Calculated properties

BeMgTe₂ (I-42d, #122); r²SCAN; ρ_calc: 4.32 g/cm³; cohesive energy: 3.24 eV atom⁻¹
beta-LuBO₃; HSE06; computed E_g (direct): 7.30 eV
Cr6AlSi2B6 (Cmmm); PBEsol; bulk modulus B_0: 273 GPa
NbTaGeSi₃ (P4mm, #99); PBEsol; magnetic moment: 0.00 μB/atom
Ni₂K₃O₄ (Cmcm, #63); r2SCAN+U; maximum atomic magnetic moment μ_max: 0.79 μB; μ_0M_s: 0.00 T; energy advantage of parallel spin alignment over the best alternative arrangement: -1.2 meV per magnetic atom
Cd₃Li₂GeTe₃Se₂S (P1, #1); r2SCAN+rVV10; computed E_g (direct): 1.21 eV
Al₃Si₂ (Pmma, #51), spin-orbit: if heavy; r²SCAN; line resistivity at 8 nm linewidth and 300 K (square cross-section, r2SCAN with any spin-orbit coupling correction): 13.2 uOhm cm
Ca₅AsS₄ (I4/m, #87); r2SCAN+rVV10, from the Fermi surface; mean plasma frequency: 1.34 eV
Ir₃NiLa₂ (R-3m, #166), (10-11) slab, NM calculation; r²SCAN; workfunction: 3.03 eV
Rh₂CuAgO₄ (P-6m2, #187); r2SCAN+U; ΔE_f: -0.84 eV atom⁻¹
2H-CuAlO2 (P63/mmc); HSE06; magnetic moment: 0.00 μB/atom
Ge3SiTe6 (R3); HSE06; computed E_g (direct): 1.57 eV
AlNiSi (Cmce, #64); r²SCAN; ρ_calc: 4.63 g/cm³; formation energy ΔE_cp relative to the most competing phases: 99 meV per atom; cohesive energy: 4.73 eV atom⁻¹; density of states at the Fermi level: 0.27 per eV per atom
Cu₁₆Li₆Si₇ (Fm-3m, #225); r²SCAN; shear elastic modulus: 58 GPa; Young's modulus E: 147 GPa
VSO₄ (Cmcm, #63); r²SCAN; ρ_calc: 3.56 g/cm³; formation energy ΔE_cp relative to the most competing phases: 138 meV per atom; cohesive energy: 4.97 eV atom⁻¹
orthorhombic NaTaO3 (Pnma); r²SCAN; ΔE_f: -2.90 eV atom⁻¹ [experiment: formation enthalpy = -1378 kJ/mol (orthorhombic perovskite, powder, 298 K, oxide melt solution calorimetry with thermochemical cycle)]